Calculated properties

SnPt2S3Se3 in P3m1 / vdW-DF-C09 / formation enthalpy: -0.4 eV atom⁻¹
indium sulphide (In2S3) in Pnma / MACE-MPA-0+D3(BJ) (machine-learned potential) / mean atomic volume: 25 Å³/atom; vs lab value: In2S3 (R-3c): volume 21.83 Å³/atom (diffraction)
CaSr3Pd in I4mm, in the BaSr3Pd lattice / HSE06 / N(E) within ~0.2 eV of E_F: 0.697 states/eV per atom
Sr2NiCu in P63/mmc / HSE06 / computed band gap: 0.0 eV
Cd3Zn3S2Se4 in Pm, biaxially strained by +1.6% in the (001) plane, cell otherwise fixed / r2SCAN / computed band gap: 1.2 eV
Sr3PbH2 in Cmcm, in the Ca3PbH2 lattice / r2SCAN / average nearest-neighbor distance: 2.448 angstrom / mean radius of the first coordination shell around the strontium site: 2.283 angstrom
ordered Zn0.25Cd0.75Te in Pm-3m / PET-OMat-S (machine-learned potential) (remark: without LO-TO splitting) / highest optical phonon frequency at Γ: 118 1/cm
Mn3FeCo2Ni6 in Pmm2, +2% biaxial strain in the (001) plane, other dimensions held / HISS / net magnetization: 1.8 Bohr magnetons per atom
Hf2TiSiC4 in P3m1, 10% unlike-species pairs, P3m1 ordering / HSE06 / formation enthalpy: -0.3 eV atom⁻¹
CuAuNiSn2 in P3m1 / HISS (remark: without LO-TO splitting) / highest optical phonon frequency at Γ: 216 1/cm
Cu2CdSiSe4 in Pmn21 / vdW-DF / computed band gap: 0.6 eV
MgV4Co5 in P4/mmm / PBEsol / spin polarization P close to the Fermi level: 47.30 % / magneto-crystalline anisotropy energy per atom (positive values indicate an easy axis): -0.001 meV/atom / MAE density (easy axis if positive): -0.012 MJ/m³ / μ_orb of the most magnetic element: 0.028 μ_B
MnFe8Ni3 in Pmmm / SevenNet-0 (machine-learned potential) / lowest q = 0 optical phonon frequency ν_opt (minus sign if imaginary): 46.62 1/cm
Mg2PbZnSe4 in Pm / HSE06 / computed E_g^dir: 2.352 eV / median photon energy hν for optical transitions: 5.783 eV
Ca2YSe3 in P-3m1 / r2SCAN / ρ: 4.469 g/cm³ / average nearest-neighbor distance: 2.920 angstrom / cell length a: 4.127 angstrom / unit-cell parameter c: 10.22 angstrom / avg. NN distance at the Se site (6 neighbors): 2.930 angstrom
lanthanum vanadium trioxide (LaVO3) in Imma / HSE12 (remark: doubtful) / computed band gap: 3.1 eV; vs lab value: LaVO3 (perovskite, Pnma): optical gap 1.0 eV (approximate value)
PdAu4 in Immm / BEEF-vdW / N(E) within ~0.2 eV of E_F: 0.309 states/eV per atom
Ta2VO6 in P42/mnm, biaxially strained by +3% in the (001) plane, cell otherwise fixed / r2SCAN (remark: not the ground state) / highest spin moment of any atom: 2.500 μ_B / median photon energy hν for optical transitions: 5.206 eV / strain energy per atom: 27.22 meV/atom / mean in-plane stress (negative in compression): 12.00 GPa
MnGeTe3 in R-3, spins ferromagnetic / r2SCAN+rVV10 / net magnetization: 0.8 Bohr magnetons per atom
Fe5Co2Ni in P4/mmm / SOGGA11 (remark: doubtful: it includes the strain energy of another functional's geometry) / relative energy vs. I4/mmm ordering: 0.395 meV/atom
Au4Cu4Ge in I4/mmm / MACE-MPA-0 (machine-learned potential) / elastic modulus C44: 26.66 GPa / ν (Hill average): 0.424 / polycrystalline longitudinal elastic wave velocity v_l: 3.281 km s⁻¹ / v_t (polycrystal): 1.190 km s⁻¹ / Debye temperature from elastic constants: 161.5 K
In5AlAs4Sb2 in P3m1 / PBEsol / G_H: 24.19 GPa / Young's modulus (Voigt–Reuss–Hill average): 62.80 GPa / elastic modulus C11: 87.42 GPa / elastic modulus C12: 36.39 GPa / elastic modulus C13: 30.22 GPa / elastic modulus C33: 98.79 GPa
InGaAlSb3 in P3m1 / PBEsol / elastic modulus C44: 22.78 GPa / ν (Hill average): 0.278 / calculated Vickers hardness (empirical relation): 3.817 GPa / polycrystalline longitudinal elastic wave velocity v_l: 3.983 km s⁻¹ / v_t (polycrystal): 2.209 km s⁻¹ / Debye temperature from elastic constants: 233.7 K
Ni3Pt4Cu in P4/mmm / GAM / mean atomic volume: 14 Å³/atom